DFT results

Compound & Symmetry & Case & Functional & Remark & Average volume per atom [Å3/atom] & measured \\
\hline
WRu2Al & Fm-3m & - & PBE & - & 14.4 & - \\
yttria & P21/m, No. 11 & ε_biax = +0.75% in the (010) plane & MACE-MPA-0 (machine-learned potential) & - & 14.2 & unstrained Y2O3 (Ia-3): volume 14.89 Å³/atom (diffraction) \\
WMo3 & P4/mmm & - & EAM (force field) & - & 15.8 & - \\
Pb3Ge2Te5 & R-3m, No. 166 & - & PBEsol & - & 30.2 & - \\
TiZrBa2O6 & P4/mmm, No. 123 & ε_biax = -0.75% in the (001) plane & PET-OMat-S (machine-learned potential) & - & 14.0 & - \\
Fe4Co3Ni & Pmm2 & +2% biaxial strain in the (010) plane & PBEsol & - & 11.1 & - \\
ordered Cd3P0.5As1.5 & R-3m, No. 166 & - & r2SCAN & - & 25.4 & - \\
cadmium(II) oxide & P42/mnm, No. 136 & - & PBEsol & - & 16.8 & CdO (Fm-3m): volume 12.94 Å³/atom (diffraction) \\
ordered Hf0.25Ti0.75Si & Pm, No. 6 & Pm-ordered, unlike-pair fraction 40% & r2SCAN & - & 15.3 & - \\
γ′-tetracobalt nitride & - & - & SevenNet-l3i5 (machine-learned potential) & - & 10.3 & - \\
Ca4ZnO5 & R-3m & - & PBEsol & - & 12.7 & - \\
NiPtCoFe & Pmmm, No. 47 & uniaxial [010] strain of +2% & LDA & - & 11.6 & - \\
RbCdBr3 & P63mc & - & PBEsol & - & 32.7 & - \\
SnSrLi2S4 & I-42m, No. 121 & uniaxial [100] strain of +1.2% & CHGNet 0.3.0 (machine-learned potential) & - & 22.6 & unstrained SnSrLi2S4 (I-42m): volume 21.94 Å³/atom (296 K, diffraction) \\
FeLaS3 & R3m, No. 160 & at p = 1.5 GPa & MACE-MPA-0 (machine-learned potential) & doubtful: it relaxed to a cell whose proportions differ from the given one's by over 8% & 20.0 & - \\
CoIrRuTa & Pmmm, No. 47 & - & PET-OMat-S (machine-learned potential) & - & 14.0 & - \\
Ta2HfC3 & Immm, No. 71 & ε_biax = -1% in the (001) plane & PW91 & - & 11.5 & - \\
AlN & P63/mmc & - & PBEsol+D3 & - & 8.4 & AlN (P63mc): volume 10.43 Å³/atom (diffraction) \\
Re2W2S3Se5 & P3m1, No. 156 & - & PBE+D3(BJ) & - & 18.6 & - \\
VCoS4 & Cmmm, No. 65 & - & MACE-MPA-0 (machine-learned potential) & - & 16.0 & - \\
Ni3CoSi8 & Pm-3m, No. 221 & ε_biax = +1.5% in the (001) plane & PBEsol & - & 13.0 & - \\
ordered Mg0.4Zn0.6O & R3m, No. 160 & ε_biax = -2% in the (10-10) plane & PBEsol & - & 11.6 & - \\
Au4BN2Cl & P4/mmm, No. 123 & - & PBEsol & - & 15.4 & - \\
CrTaCN & P3m1, No. 156 & - & SevenNet-0 (machine-learned potential) & - & 10.3 & - \\
CuAsCl4 & C2/m, No. 12 & - & LDA & - & 20.1 & - \\
zinc blende ZnO & - & - & PBEsol+U & - & 11.9 & ZnO (P63mc): volume 11.90 Å³/atom (293 K, diffraction) \\
C15 TiCo2 & Fd-3m & +3% uniaxial strain along [001] & EAM (force field) & - & 13.2 & unstrained TiCo2 (Fd-3m): volume 12.55 Å³/atom (diffraction) \\
Li2GeWO6 & P4/m & - & PBEsol & - & 10.1 & - \\
CuAl & P-6m2, No. 187 & uniaxial [1-100] strain of +2% & PBE & - & 13.8 & unstrained CuAl (C2/m): volume 14.03 Å³/atom (diffraction) \\
ordered Sn0.25Ge0.75O2 & Cmmm, No. 65 & - & PET-MAD-S 1.6+D3(BJ) (machine-learned potential) & - & 9.9 & - \\
Al4NPAs2 & R3m & at 3 GPa & PBEsol & - & 18.3 & - \\
MoNb & Pm-3m, No. 221 & - & PBE & - & 16.9 & - \\